Simulation summary

crystal & symmetry & case & method & remark & result & measured \\
\hline
monoclinic Zn2InAl3O8 & No. 8 & V_Al^× (site 2 of 3), calculated in a cell of 28 atoms & r²SCAN & - & calculated widest band gap in the vicinity of the Fermi level 2.565 eV; calculated gap between the highest occupied and lowest unoccupied levels 0.000 eV & - \\
WMoS2Se2 & P3m1 & Bi substituting for S (next to 3 W), under +1.5% of biaxial strain in the (0001) plane, 1 in 8 & HSE & doubtful: the moment doesn't fit the electron count, so bands are partly filled on this k-mesh & calculated widest band gap in the vicinity of the Fermi level 0.654 eV; calculated gap between the highest occupied and lowest unoccupied levels 0.000 eV; M_tot per cell 0.500 μ_B; maximum spin magnetic moment on a single atom 0.108 μ_B & WMoS2Se2 (alloy, P63/mmc): optical gap = 1.74 eV (nanostructure, UV-Vis absorbance) \\
monoclinic InCu7O4 & No. 12 & - & PBE0 & - & calculated widest band gap in the vicinity of the Fermi level 1.836 eV; calculated gap between the highest occupied and lowest unoccupied levels 1.836 eV & - \\
hexagonal WSeS & No. 187 & - & HSE06@PBE & - & calculated widest band gap in the vicinity of the Fermi level 1.023 eV; calculated gap between the highest occupied and lowest unoccupied levels 1.023 eV & WSeS (P3m1): optical gap = 1.9 eV (film, 1 layer, 0 K, photoluminescence) \\
Y3Sc2InN6 & P2/m & - & r²SCAN & - & calculated widest band gap in the vicinity of the Fermi level 0.977 eV; calculated gap between the highest occupied and lowest unoccupied levels 0.977 eV & - \\
triclinic Ga3Al3P5As & No. 1 & - & r²SCAN & - & calculated widest band gap in the vicinity of the Fermi level 1.852 eV; calculated gap between the highest occupied and lowest unoccupied levels 1.852 eV & - \\
trigonal SiC & No. 156 & P_Si (site 2 of 5), on 1 of 20 sublattice sites & GGA-PBEsol & - & calculated widest band gap in the vicinity of the Fermi level 1.583 eV; calculated gap between the highest occupied and lowest unoccupied levels 0.000 eV & undoped SiC (hexagonal, P63mc): band gap = 3.0 eV (300 K) \\
rhombohedral ordered Sc0.5In0.5N & No. 166 & +1.6% biaxial strain in the (0001) plane ({111} of the parent cubic lattice) & HSE & - & calculated widest band gap in the vicinity of the Fermi level 3.180 eV; calculated gap between the highest occupied and lowest unoccupied levels 3.180 eV & - \\
monoclinic Sn3Ge2SiN8 & No. 6 & Sn_Ge^× (site 1 of 2), calculated in a cell of 28 atoms & GGA-PBE & - & calculated widest band gap in the vicinity of the Fermi level 0.918 eV; calculated gap between the highest occupied and lowest unoccupied levels 0.918 eV & - \\
WO3 & Pm-3m & - & GGA-PBE & - & calculated widest band gap in the vicinity of the Fermi level 0.467 eV; calculated gap between the highest occupied and lowest unoccupied levels 0.467 eV & WO3 (P21/c): band gap = 2.7 eV (n-type) \\
K2NiF4-type Ba2PbO4 & - & - & r2SCAN+D3(BJ) & - & calculated widest band gap in the vicinity of the Fermi level 1.827 eV; calculated gap between the highest occupied and lowest unoccupied levels 1.827 eV & band gap = 1.7 eV (tetragonal, powder) \\
Cd2SSe & R3m & As substituting for S, under +0.5% of biaxial strain in the (0001) plane ({111} on the underlying cubic axes), 1 in 7 & r²SCAN & - & calculated widest band gap in the vicinity of the Fermi level 1.095 eV; calculated gap between the highest occupied and lowest unoccupied levels 0.000 eV & - \\